Computed values

Zr$_{12}$K$_{23}$ClO$_{36}$ [P1, #1] was studied in HSE06, where its density equals 3.31 g/cm³ and its energy above competing phases equals 46 meV/atom.
In$_2$BaGe$_6$As$_2$ [R$\bar{3}$m, #166] was studied in r2SCAN, where its density equals 5.51 g/cm³, its energy above competing phases equals 34 meV/atom, its cohesive energy equals 3.59 eV/atom and its states at Fermi level equals 0.01 per eV per atom.
Within r²SCAN+rVV10, Bi₂IrO₅ [C2/m] is found to have a largest atomic moment of 0.31 μB, a magnetisation of 0.00 T, a size of the spin polarisation at Fermi level of 0.00 % and a lead of parallel spins over the best other order of -18 meV per magnetic atom.
Al$_2$ZnS$_4$ [P1, #1] was studied in DD-r²SCANH with spin-orbit coupling, where its excess of the least direct gap over the band gap by DD-r2SCANH equals 0.00 eV.
Ta$_5$Ti$_5$N$_8$ [P6$_3$/mmc, #194] was studied in r2SCAN, where its net magnetic moment equals 0.00 μB/atom.
TiV3S4 [P-3m1] was studied in r2SCAN, where its largest atomic moment equals 2.22 μB and its magnetisation equals 0.00 T.
SnGaSe$_2$ [P3m1, #156] was studied in rev-vdW-DF2, where its density equals 5.29 g/cm³ and its states at Fermi level equals 0.008 per eV per atom.
Within r²SCAN+U, pseudolyonsite (V$_2$Cu$_3$O$_8$) is found to have a volume of 11.5 Å³/atom. In the lab, V2Cu3O8 (P21/c) shows a volume of 11.40 Å³/atom (diffraction).
BaPt2Al2 [I4/mmm] was studied in r2SCAN, where its computed band gap equals 0.00 eV.
Ni2Rh2O5 [C2/m] was studied in r²SCAN+U, where its largest atomic moment equals 1.67 μB, its magnetisation equals 0.00 T, its size of the spin polarisation at Fermi level equals 0.00 % and its lead of parallel spins over the best other order equals -41 meV per magnetic atom.
AuGeN [C2/m, #12] was studied in r2SCAN, where its volume equals 15.2 Å³/atom.
Within HSE06, Ca$_4$SrO$_5$ [I4/m, #87] is found to have a computed least direct gap of 5.23 eV.